Computed values

cadmium magnesium sulfide Cd₂MgS₃ (P3m1), (112̄0) surface plane, 6.1-Å-thick slab / HSE06@PBE / electron affinity 3.5 eV
rock salt potassium fluoride (001) surface, 13.5-Å-thick slab / PBE+D3 / electron affinity 0.6 eV
ordered Ta₀.₇₅Nb₀.₂₅ (Fm3̄m), W incorporated on the Ta sublattice (WTa) (next to 4 Nb and 4 Ta), 1-in-24 replacement / GGA-PBEsol / substitution energy -0.1 eV
NiBi₂ intermetallic (C2/m), (001) surface plane, 10.9-Å-thick slab / GGA-PBE / mean distance to the nearest neighbour 2.660 Å / distance between the film's outermost nuclei 8.741 Å / shortest distance between two atoms 2.559 Å
NbTa₂Ge₃Si₃ (001) surface (C2), 20.0-Å-thick slab / GGA-PBE (remark: doubtful: it includes the strain energy of another functional's geometry) / surface energy 2.0 J/m²
manganese disulfide (MnS₂) (Pa3̄), (001) surface plane, 10.9-Å-thick slab / MACE-MPA-0 (machine-learned potential) / surface energy 0.8 J/m²
indium gallium antimonide In₂GaSb₃ (P3m1), (112̄0) surface plane, 9.0-Å-thick slab / GGA-PBEsol / mean distance to the nearest neighbour 2.724 Å / distance between the film's outermost nuclei 7.607 Å / shortest distance between two atoms 2.635 Å
ordered In₀.₅Al₀.₅ (Pm) / r²SCAN / volume 22 Å³ per atom
MoPO₅ (P4/n), neutral P monovacancy (VP), 28-atom host supercell, chemical potentials taken from the elemental phases / GGA-PBEsol / formation energy 5.5 eV
Ga₄Te₂SeS (P3m1), neutral Ga monovacancy (VGa) (site 1 of 4), 32-atom host supercell, chemical potentials taken from the elemental phases / PBE+D3(BJ) / formation energy 1.8 eV
TiNiGeSi (Pmn21) / GGA-PBE (remark: doubtful: it includes the strain energy of another functional's geometry) / formation energy -0.4 eV per atom
pyrite-type palladium diselenide (010) surface, 6.3-Å-thick slab / GGA-PBE / work function 5.1 eV; vs measured: PdSe2 (puckered pentagonal layered, Pbca): work function = 4.88 eV (film, 20 layers, Kelvin probe force microscopy)
WMo3Te8 (P-6m2), neutral Te vacancy (site 4 of 4), 36-atom cell / vdW-DF-cx / net spin moment of the cell 2 μB / largest spin moment on one atom 0.623 μB
CsCuCl2Br (Cmcm), (100) surface, 14.5 Å film / r²SCAN / density of states within about 0.2 eV of the Fermi level 0.383 states/eV per atom / spin polarisation near the Fermi level -99.09 % / largest spin moment on one atom 0.604 μB
TiSi₂TaC₄ (P3m1) / GGA-PBEsol (remark: doubtful: it includes the strain energy of another functional's geometry) / formation energy -0.1 eV per atom
cadmium telluride (CdTe), neutral interstitial Te (Teᵢ), 32-atom simulation cell, Cd-rich chemical potentials / GGA-PBE / formation energy 2.6 eV